DFT results

Crystal	Space group	Theory	Elastic tensor component C33 [GPa]	Elastic tensor component C44 [GPa]	Elastic tensor component C66 [GPa]	observed
BIBO (BiB3O6)	-	DFT-LDA	132	14.1	75.1	-
Fe2P	P-62m	vdW-DF3-opt2	367	135	92.8	-
Ru4PrP12	#204	HSEsol	349	121	121	-
hcp Hf	P63/mmc	vdW-DF-cx	208	52.2	57.8	C33 196.9 GPa (single crystal, 298 K), C44 55.7 GPa (hcp, 298 K), C66 52 GPa (hcp, single crystal, 298 K, contains 4.1 mass% Zr)
gray As	R-3m	rVV10	32.4	26.7	36.9	C33 59.1 GPa (α-As), C44 22.6 GPa (α-As), C66 50 GPa (single crystal, ultrasonic pulse echo)
hcp Co	-	DFT-LDA	516	120	126	C33 358 GPa (hexagonal, 298 K), C44 75.3 GPa (hexagonal, single crystal, 298 K, adiabatic), C66 71 GPa (hcp, 298 K)
BiAgCs2Cl6 double perovskite	#225	vdW-DF3-opt2	51.6	8.5	8.5	C44 8.6 GPa (give or take 1, at 293 K, by Brillouin light scattering, on a single crystal)
cubic perovskite MnKF3	-	r2SCAN+rVV10	133	25.1	25.1	C44 25.6 GPa (perovskite, single crystal, 298 K, Brillouin light scattering)
Pb5Ge3O11	#143	rev-vdW-DF2	88.9	19.6	20.8	C33 93 GPa (298 K, ultrasonic pulse superposition), C44 22.3 GPa (298 K, ultrasonic), C66 21.1 GPa (298 K, ultrasonic)
γ-CuI	#216	SCAN	56.1	24.1	24.1	C44 18.2 GPa (sphalerite)
scheelite-type WBaO4	-	r2SCAN0	88.4	29.8	38.0	-
cubic SrF2	-	r2SCAN+D4	129	33.3	33.3	C44 31.8 GPa (single crystal)
ferroelectric NbLiO3	#161	rVV10	226	59.0	67.1	C33 245 GPa (single crystal, constant field), C44 60 GPa (trigonal, 298 K), C66 75 GPa (single crystal)
hexagonal WC	-	RPBE	920	292	229	C33 972 GPa (single crystal), C44 328 GPa (single crystal, ultrasonic pulse-echo)
euclase (BeAlSiO5H)	-	DFT-LDA	322	105	80.2	-
goslarite (ZnSO4·7H2O)	-	vdW-DF-cx	36.4	12.2	19.1	-
beta-PdH	-	r2SCAN0	222	70.1	70.1	-
scheelite-type MoPbO4	-	rVV10	96.3	27.2	40.5	C33 95 GPa (wulfenite, single crystal, 298 K), C44 26.4 GPa (experiment of Gabrielyan 1975), C66 33.7 GPa (wulfenite, 298 K)
zinc-blende GaAs	-	optB86b-vdW	103	53.3	53.3	C44 59.4 GPa (zincblende, single crystal, pure)
α-CsCl	Pm-3m	revTPSS	33.6	7.6	7.6	C44 8.04 GPa (CsCl type, single crystal, 298 K, adiabatic)
Ca4GdO10B3	#8	vdW-DF3-opt2	162	27.4	50.9	-
Be2SiO4	#148	B3LYP	396	94.6	98.5	C33 391 GPa, C44 91.4 GPa
CsCl-type CdTm	#221	GGA-PBE	79.5	45.3	45.3	-
rock-salt CaTe	-	vdW-DF-cx	94.4	18.8	18.8	-
zinc-blende GaP	#216	MS2	139	72.2	72.2	C44 70.47 GPa (single crystal, 300 K)
Ca2N	#166	SCAN	56.7	3.5	39.5	-
Li2O	Fm-3m	vdW-DF-cx	198	57.4	57.4	C44 67 GPa
cubic NaClO3	-	optB86b-vdW	58.1	13.0	13.0	C44 11.6 GPa (cubic, single crystal, 298 K)
Ti3SiC2 MAX phase	-	revPBE+D3	396	184	153	-
ZnWO4	P2/c	revTPSS	282	66.0	30.1	-
CsCl-type TlBr	-	B3LYP	34.0	2.5	2.5	C44 7.56 GPa (cubic, single crystal, 293 K)
Mg10Si3O18H4	#34	r2SCANh	298	94.9	94.8	-